Band gap, by material and method

wurtzstannite Cu2ZnGeS4
- calculated, DFT (LDA): 0.51 eV
- calculated, DFT-HSE06: 1.82 eV
- calculated, DFT-PBE: 0.39 eV
- expt.: 2.0 eV (orthorhombic)
- expt.: 2.02 eV (wurtz-stannite, 300 K, indirect, average or recommended value)
- expt.: 2.14 eV (wurtz-stannite, indirect, E parallel to b, extrapolated to 0 K, polarised optical absorption)

YNi2B2C (I4/mmm)
- calculated, DFT-PBE: 0.00 eV
- calculated, DFT-HSE06: 0.00 eV
- calculated, DFT-PBEsol: 0.00 eV
- expt.: 0 eV (a metal, no gap)

TiP-type ZrAs
- calculated, DFT-r2SCAN: 0.00 eV
- calculated, DFT-PBEsol: 0.00 eV
- calculated, DFT (LDA): 0.00 eV
- expt.: 0 eV (metallic, no gap)

Mn (I-43m)
- calculated, DFT (LDA): 0.00 eV
- calculated, DFT-r2SCAN: 0.00 eV
- expt.: 0 eV (α, a metal, no gap)

alpha-CsCl
- calculated, GW (G0W0 from LDA): 7.84 eV
- calculated, GW (G0W0 from PBE): 7.82 eV
- calculated, DFT-PBE: 5.03 eV
- expt.: 8.3 eV (CsCl type, mostly low-temperature values)
- expt.: 8.2 eV
- expt.: 8.1 eV
- expt.: 8.0 eV

PbBi2O6 (P-31m)
- calculated, DFT-HSE06: 1.25 eV
- calculated, DFT-PBEsol: 0.39 eV
- calculated, DFT (LDA): 0.47 eV
- expt.: 1.92 eV (optical gap, PbSb2O6 type, diffuse reflectance)

Ce2Ni3Si5 (Ibam)
- calculated, DFT-r2SCAN: 0.00 eV
- expt.: 0 eV (a metal, no gap)

double perovskite Cs2AgSbBr6 (Fm-3m)
- calculated, DFT-r2SCAN: 1.11 eV
- calculated, DFT-PBE: 0.87 eV
- calculated, DFT-HSE06: 1.63 eV
- expt.: 1.64 eV (double perovskite, indirect)

YCCl (C2/m)
- calculated, DFT-r2SCAN: 0.00 eV
- calculated, rev-vdW-DF2: 0.00 eV
- calculated, DFT-PBE: 0.00 eV
- expt.: 0 eV (a metal, no gap)

NaSc(SeO3)2 (Pnma)
- calculated, DFT-PBE: 3.89 eV
- calculated, PBE0: 6.22 eV
- calculated, DFT-PBEsol: 3.81 eV
- expt.: 5.5 eV (optical gap, 298 K, UV-vis diffuse reflectance)

chalcopyrite-type ZnSnP2
- calculated, DFT-r2SCAN: 1.25 eV
- calculated, mBJ: 1.65 eV
- calculated, DFT-HSE06: 1.69 eV
- expt.: 1.66 eV (298 K, direct)
- expt.: 1.45 eV (chalcopyrite)
- expt.: 1.68 eV
- expt.: 1.69 eV (295 K, band-to-band photoluminescence)

BaMgF4 (Cmc21)
- calculated, HSE12: 9.76 eV
- calculated, PBE+D3: 7.02 eV
- calculated, DFT-PBE: 6.85 eV
- expt.: 9.5 eV (optical gap, absorption onset from transmission and excitation spectra)